V3Fe3C (Fd-3m) was studied in r²SCAN, where its volume equals 11.4 Å³/atom.

Within r²SCAN, matlockite (PbClF) (P4/nmm) is found to have a volume of 20.5 Å³/atom. Measurements on PbClF (P4/nmm) find a volume of 20.31 Å³/atom (diffraction).

Within r²SCAN+D4, Ge1 Se1 (Pnma) is found to have a volume of 24.1 Å³/atom.

Be2 Si2 Yb1 (C2/m) was studied in r²SCAN, where its volume equals 14.3 Å³/atom.

Within r²SCAN+rVV10, antifluorite K₂Se (Fm3̄m) is found to have a volume of 37.0 Å³/atom. Experiment gives K2Se (Fm-3m) a volume of 37.69 Å³/atom (diffraction).

Na3Sc(BO3)2 (P-1) was studied in r²SCAN, where its volume equals 11.0 Å³/atom. Experiment gives Na3Sc(BO3)2 (P21/c) a volume of 11.13 Å³/atom (153 K, diffraction).

Within r²SCAN, B2 Ca1 Ga6 Mg1 (P3m1) is found to have a volume of 16.6 Å³/atom.

Within r²SCAN, HfTaCAs (P-3m1) is found to have a volume of 14.9 Å³/atom.